Calculated properties

- tetragonal ordered Mg<sub>0.5</sub>Zn<sub>0.5</sub>O (space group I-42d): evGW@r2SCAN calculated smallest valence-to-conduction band gap at the same k-point 5.097 eV; vs measured: Mg0.5Zn0.5O (alloy, P63mc): band gap = 4.5 eV (film)
- SbS2 (space group C2/m): evGW0@r2SCAN calculated smallest valence-to-conduction band gap at the same k-point 2.045 eV
- tetragonal Ca<sub>4</sub>Bi<sub>2</sub>O (space group I4/mmm), (100) plane strained biaxially by +4.5%: DFT-PBEsol atomic volume 28 Å3/atom
- trigonal HfPtVS<sub>6</sub> (space group P-31m): rev-vdW-DF2 atomic volume 20 Å3/atom
- FeRh2S4 (space group P-1): DFT (LDA) (remark: doubtful: it includes the strain energy of another functional's geometry) ΔE<sub>f</sub> -0.7 eV per atom
- monoclinic IrInS<sub>4</sub> (space group P2/m): PET-MAD-S 1.6 (machine-learned potential) lowest optical phonon frequency at Γ (imaginary shown as negative) 40.05 1/cm
- cubic MoRu<sub>2</sub>Zn (space group Fm-3m): DFT-PBEsol incompressibility 270 GPa
- FeNi5 (space group P4/mmm), +2% biaxial strain in the (001) plane: DFT-PBEsol atomic volume 11 Å3/atom
- Pt7In3 (space group C2/m), -1.6% uniaxial strain along [010]: DFT-r2SCAN d<sub>max</sub> from In to its first coordination shell 3.113 angstrom, average transverse strain 0.666 %
- tetragonal TaMnNi<sub>6</sub> (space group P4/mmm): DFT-PBEsol incompressibility 225 GPa
- InTe, sheet: HSE06@PBE calculated smallest valence-to-conduction band gap at the same k-point 2.113 eV
- Cu2ZnSiS2Se2 (space group Fmm2), at 8 GPa: revM06 calculated VBM–CBM gap 4.0 eV